First-principles data

formula	symmetry	functional	cell volume per atom [Å3/atom]	experiment
B2 RuAl	Pm-3m	LDA	13.0	volume = 13.39 Å³/atom (diffraction)
TiAl5	Amm2	PBEsol	16.0	-